DFT results

LDA gives SiBi4Te7 (space group P-3m1) a formation energy per atom of -0.14 eV per atom.

vdW-DF-cx gives HfTiNi (space group Pnma) (remark: doubtful: it includes the strain energy of another functional's geometry) a formation energy per atom of -0.32 eV per atom.

LDA gives AlB2-type CrB2 (remark: doubtful: it includes the strain energy of another functional's geometry) a formation energy per atom of -0.38 eV per atom. In the lab, it shows a formation enthalpy of -125.5 kJ/mol (hexagonal, 298 K).

PBEsol predicts that TiMoGe4 (space group F222) has a formation energy per atom of -0.34 eV per atom.

HSE06 gives Bi2SeO6 (space group Ccce) a formation energy per atom of -0.95 eV per atom.

r2SCAN gives FeAl3 (space group P4_2/mnm) a formation energy per atom of -0.22 eV per atom. In the lab, FeAl3 (C2/m) shows a formation enthalpy of -112.1 kJ/mol (298 K).

r2SCAN gives LuAgTe2 (space group P-3m1) a formation energy per atom of -1.00 eV per atom.

r2SCAN predicts that BeCu3Se2Te2 (space group C2) has a formation energy per atom of -0.25 eV per atom.

r2SCAN-L gives YNbSe4 (space group C2/c) (remark: doubtful: it includes the strain energy of another functional's geometry) a formation energy per atom of -1.24 eV per atom.

PBEsol predicts that Al2SiO5 (space group Pnnm) has a formation energy per atom of -3.01 eV per atom. Experimentally, Al2SiO5 (Pnnm) has a formation enthalpy of -2592 kJ/mol, or -3.358 eV/atom (298 K, NIST-JANAF thermochemical tables).

LAK predicts that LaNiZn (space group P-62m) (remark: doubtful: it includes the strain energy of another functional's geometry) has a formation energy per atom of -0.29 eV per atom.

PBEsol predicts that Cd2HgZn3Te6 (space group P31m) has a formation energy per atom of -0.32 eV per atom.

r2SCAN+D3(BJ) predicts that an atomically thin sheet of Hf2VS3Se3 (space group Cm) (1 layer) (remark: doubtful: it includes the strain energy of another functional's geometry) has a formation energy per atom of -1.34 eV per atom.

HSE06 predicts that Pb4CdSTe4 (space group R-3m) has a formation energy per atom of -0.46 eV per atom.

PBEsol predicts that Mg7InSn2 (space group I4/mmm) has a formation energy per atom of -0.13 eV per atom.

LDA gives Sn4SeS3Te4 (space group Cm) (remark: doubtful: it includes the strain energy of another functional's geometry) a formation energy per atom of -0.25 eV per atom.

vdW-DF-cx gives WPtAu (space group P4/nmm) (remark: doubtful: it includes the strain energy of another functional's geometry) a formation energy per atom of -0.13 eV per atom.

PBEsol gives Hf2PdNi3Al2 (space group P3m1) a formation energy per atom of -0.69 eV per atom.

SevenNet-0 (machine-learned potential) gives Zr3SiO (space group Cmcm) a formation energy per atom of -1.49 eV per atom.

r2SCAN predicts that HfNbPt2Ge2 (space group Pmn21) has a formation energy per atom of -0.78 eV per atom.

PET-OMat-S (machine-learned potential) gives Cs2NbBr2I4 (space group C2/m) a formation energy per atom of -1.23 eV per atom.

r2SCAN predicts that LaCrO4 (space group P2_1/c) has a formation energy per atom of -2.84 eV per atom.

PBEsol predicts that CsRbNbI6 (space group F-43m) has a formation energy per atom of -1.14 eV per atom.

r2SCAN gives ZrCuGa (space group F-43m) a formation energy per atom of -0.45 eV per atom.